Computed values

cassiterite (tin(IV) oxide) was studied in PBE+D3, where its second-order elastic constant C<sub>11</sub> equals 129.4 GPa, its second-order elastic constant C<sub>12</sub> equals 195.7 GPa, its second-order elastic constant C<sub>13</sub> equals 121.4 GPa, its second-order elastic constant C<sub>33</sub> equals 355.3 GPa and its second-order elastic constant C<sub>44</sub> equals 75.00 GPa. As measured, it has a C11 of 262 GPa (single crystal, ultrasonic pulse superposition), a C12 of 177 GPa (single crystal, ultrasonic pulse superposition), a C13 of 155.5 GPa (cassiterite (rutile structure), 298 K), a C33 of 449.6 GPa (single crystal) and a C44 of 103.7 GPa (single crystal). In2GaAlSe6 [R3] (+3% uniaxial strain along [0001]) was studied in PBEsol (remark: doubtful), where its DOS near E<sub>F</sub> (about ±0.2 eV) equals 0.023 states/eV per atom. Y2ScInN4 [Cm] was studied in LDA, where its average volume per atom equals 12.8 Å^3/atom. Within PBE, ZrSiC<sub>2</sub> [No. 156] is found to have a ΔE<sub>f</sub> of -0.06 eV atom⁻¹. Within PBE+D3(BJ), MoSnS<sub>4</sub> [No. 8] is found to have an average volume per atom of 19.5 Å^3/atom. Within r²SCAN+rVV10, Cd2SnSe2Te [Imm2] (remark: doubtful: it includes the strain energy of another functional's geometry) is found to have a ΔE<sub>f</sub> of -0.49 eV atom⁻¹. ordered Ge<sub>0.75</sub>Si<sub>0.25</sub>O<sub>2</sub> [No. 148] (+2.4% biaxial strain in the (0001) plane) was studied in MACE-MPA-0 (machine-learned potential), where its strain energy equals 15.57 meV per atom and its average in-plane stress (tensile positive) equals 11.43 GPa. Within PBE, TiSiO<sub>4</sub> (titanium orthosilicate) [No. 216] (remark: doubtful) is found to have a directional harmonic mean hole mass ⟨1/m<sub>h</sub>*⟩⁻¹ of 1.665 m_0. Mo10Ge3Si3 [Fmm2] (-3.6% uniaxial strain along [100]) was studied in PBE, where its DOS near E<sub>F</sub> (about ±0.4 eV) equals 0.608 states/eV per atom, its strain energy equals 19.95 meV per atom and its σ<sub>uniaxial</sub> (tensile > 0) equals -12.35 GPa. Within HSE06, Cr<sub>3</sub>MoO<sub>8</sub> [No. 65] is found to have a net spin moment of 0.67 μB per atom. zinc-blende GaSb [F-43m] (+1% uniaxial strain along [110]) was studied in PBE, where its density ρ equals 5.271 g cm⁻³, its average distance from each atom to its closest neighbor equals 2.692 Å, its d<sub>min</sub>(Ga–first shell) equals 2.692 Å, its longest Ga bond length in the first coordination shell equals 2.700 Å and its average transverse strain equals -0.234 %. In the lab, unstrained GaSb (F-43m) shows a density of 5.6137 g/cm³ (single crystal, 298 K). Pt3Pd4NiSi8 [Pm] (at 12 GPa) was studied in PBE, where its DOS near E<sub>F</sub> (about ±0.4 eV) equals 0.243 states/eV per atom. Within PBEsol, Nb<sub>4</sub>Pb<sub>3</sub>Sr<sub>3</sub>S<sub>16</sub> [No. 12] is found to have an average volume per atom of 26.5 Å^3/atom. BiAgPd<sub>2</sub> [No. 225] was studied in PBE (remark: without LO-TO splitting), where its highest optical phonon frequency at Γ equals 130 cm-1. MgCd2ZnO4 [P3m1] was studied in SevenNet-l3i5 (machine-learned potential) (remark: without LO-TO splitting), where its highest optical phonon frequency at Γ equals 563 cm-1. Within PBEsol, Hf2ZrMoN4 [P3m1] is found to have an average volume per atom of 11.4 Å^3/atom. YScN<sub>2</sub> [No. 123] was studied in PBEsol, where its min. optical phonon freq. at Γ (imag. as negative) equals -147.9 cm-1. Within PBE, In3GaAlSb5 [Cm] (biaxial ε_∥ = -1.5%, (100) plane) is found to have a calculated energy gap of 0.00 eV. W<sub>4</sub>BTe [No. 119] was studied in PET-MAD-S 1.6 (machine-learned potential), where its average volume per atom equals 16.9 Å^3/atom. Within PET-MAD-S 1.6+D3(BJ) (machine-learned potential), Sn<sub>2</sub>TiS<sub>4</sub>Se<sub>2</sub> [No. 164] (+0.8% biaxial strain in the (0001) plane) is found to have a strain energy of 1.375 meV per atom and an average in-plane stress (tensile positive) of 1.192 GPa. Within SevenNet-l3i5 (machine-learned potential), TaCrS<sub>4</sub> [No. 65] (remark: without LO-TO splitting) is found to have a highest optical phonon frequency at Γ of 398 cm-1. Within PBEsol+U, VTiO<sub>4</sub> [No. 65] is found to have a calculated energy gap of 0.69 eV. ZrSi<sub>4</sub>GeN<sub>8</sub> [No. 82] (-1.6% biaxial strain in the (001) plane) was studied in GFN1-xTB (tight binding), where its average volume per atom equals 11.1 Å^3/atom. NiCoIn [P3m1] was studied in SevenNet-0 (machine-learned potential) (remark: without LO-TO splitting), where its highest optical phonon frequency at Γ equals 195 cm-1.